Simulation summary

MgV2C4O12 (C2); PBE+U; maximum spin magnetic moment on a single atom: 1.900 μ_B
hafnium tungsten nitride (Hf₂W₃N₅) (R3̄m); optB88-vdW (remark: doubtful: it includes the strain energy of another functional's geometry); formation energy: -0.72 eV atom⁻¹
V₅HfCN₅ (P3m1); PBE; DOS near EF (about ±0.4 eV): 0.707 states/eV per atom
cesium sodium yttrium fluoride (Cs₂NaYF₆) (Fm3̄m); LDA; low-frequency dielectric constant: 8.4
Ga4As3Sb (Amm2), on the lattice of Ga4P3Sb; PBEsol; mean nearest-neighbour (NN) spacing: 2.405 Å; avg. NN distance at the As site (4 neighbors): 2.404 Å
Sn3SiC4 (Amm2), Imm2 order; PBE; electron effective mass m*: 0.31 m₀
tantalum niobium nitride (TaNb₂N₃) (P2/m); r2SCAN+rVV10; DOS near EF (about ±0.4 eV): 0.426 states/eV per atom
beta-Li2SO4 (P21/c), -2.25% uniaxial strain along [010]; PBEsol; mean atomic volume: 11.8 Å3/atom [experiment: unstrained Li2SO4 (P21/c): volume = 11.70 Å³/atom (diffraction)]
Cd₂ZnSeTe₂ (P3m1), -0.8% biaxial strain parallel to (101̄0); Stillinger-Weber (force field); strain energy per atom: 1.012 meV/atom; avg. in-plane stress (+ = tension): -0.686 GPa
intermetallic RhNiCuAl₃ (Amm2); PET-OMat-S (machine-learned potential); lowest ω_opt(Γ) (< 0 if imaginary): 69.07 cm-1
Cd₂Zn₃Se₄Te (Imm2), +3% biaxial strain parallel to (001); r2SCAN+D4; calculated E_gap: 1.13 eV
hafnium molybdenum nitride (HfMoN₂) (P6̄m2), external pressure of 12 GPa; PBE; DOS near EF (about ±0.2 eV): 0.267 states/eV per atom; Fermi-surface average of vF: 2.461 10⁵ m/s